Calculations on PbCd₃TeSSe₂ (Cm) with DFT (r2SCAN) yield a lattice constant a of 8.562 Å, a lattice constant b of 9.026 Å, a lattice constant c of 6.390 Å, a density of 5.839 g/cm³, a mean distance to the nearest neighbour of 2.665 Å and a β of the conventional cell of 96.86 °.
Calculations on Ti₂InN (R3̄m) with r2SCAN+SOC yield a volume of 14.3 Å³/atom.
With DFT (PBEsol), we obtain for Ba₂HfTaO₆ (Fm3̄m) a Poisson's ratio (Hill average) of 0.278, a longitudinal speed of sound in a polycrystal of 5.991 km/s, a transverse speed of sound in a polycrystal of 3.324 km/s and an elastic Debye temperature of 458.8 K.
Calculations on hafnium trisulphide (HfS₃) (P2₁/m) (+1% uniaxial strain along [100]) with HSE06+D3 yield a theoretical band gap of 1.91 eV. As measured, unstrained HfS3 (monoclinic P2_1/m, P21/m) has a band gap of 2.45 eV (single crystal, UV-VIS absorption).